NiPd3 (No. 65); hybrid DFT (HSE06); calculated band gap: 0.00 eV
V2MoS4Se2 (No. 187); hybrid DFT (HSE06); calculated band gap: 0.00 eV
CTe2 (No. 60), pressure: 0.5 GPa; PBEsol0; calculated band gap: 1.78 eV
MgSbSe3 (No. 148); rev-vdW-DF2; calculated band gap: 0.79 eV
InGaTeS (No. 8), Cm ordering, 50% unlike pairs; HSE06+D3; calculated band gap: 0.95 eV
Ta3TiO8 (No. 121); HISS (remark: doubtful); calculated band gap: 1.82 eV
Sc2TiN3 (No. 164), lattice fixed to that of Sc2HfN3; DFT-PBEsol; calculated band gap: 0.00 eV
CO2 (No. 136); HSE06+D3; calculated band gap: 8.33 eV
CsScH2P2O8 (No. 14), uniaxial strain ε = +3% along [100]; r²SCAN+D3(BJ); calculated band gap: 5.56 eV
Zn3N2 (Fmmm), -2.4% uniaxial strain along [001]; hybrid DFT (HSE06) (remark: doubtful); calculated band gap: 0.28 eV [experiment: Zn3N2 (cubic anti-bixbyite, Ia-3): optical gap = 1.31 eV (film, optical transmittance and reflectance)]
BaRh2Sn (No. 194), -1% (10-10) biaxial strain; DFT-PBEsol; calculated band gap: 0.00 eV
AsS2 (No. 12); r²SCAN+rVV10; calculated band gap: 1.05 eV
MgBi2O6 (P42/mnm), -1.5% uniaxial strain along [110]; DFT (r2SCAN) (remark: doubtful: the gap is so narrow that the bands may be crossed or inverted); calculated band gap: 0.06 eV [experiment: MgBi2O6 (P42/mnm): band gap = 1.8 eV (approximate, n-type conducting)]
PbMnWO6 (P312), on the lattice of BaMnWO6; LAK; calculated band gap: 1.80 eV
Ca3Al2In4 (No. 12); hybrid DFT (HSE06); calculated band gap: 0.00 eV
TaCu4Al3 (P4/mmm); WC; calculated band gap: 0.00 eV
Ta2W2Co (I4/mmm), on the lattice of Ta2W2Ru; hybrid DFT (HSE06); calculated band gap: 0.00 eV
TiZr3SSe7 (No. 156), +1.2% (0001) biaxial strain; HSEsol; calculated band gap: 0.78 eV
Ca4MgZn3Ge4 (Imm2), on the lattice of Ba4MgZn3Ge4; hybrid DFT (HSE06); calculated band gap: 0.00 eV
Nb3B4 (Immm); LAK; calculated band gap: 0.00 eV [experiment: band gap = 0 eV (metallic, no gap)]
BaHgAsF (No. 129), pressure: 1.5 GPa; DFT (r2SCAN); calculated band gap: 0.00 eV
PbCuAsS4 (No. 5); hybrid DFT (HSE06); calculated band gap: 0.00 eV
TaW3SSe7 (No. 156), uniaxial strain ε = -0.5% along [11-20]; vdW-DF-cx; calculated band gap: 0.00 eV
InGa2Al2P5 (C2221); vdW-DF-C09; calculated band gap: 1.49 eV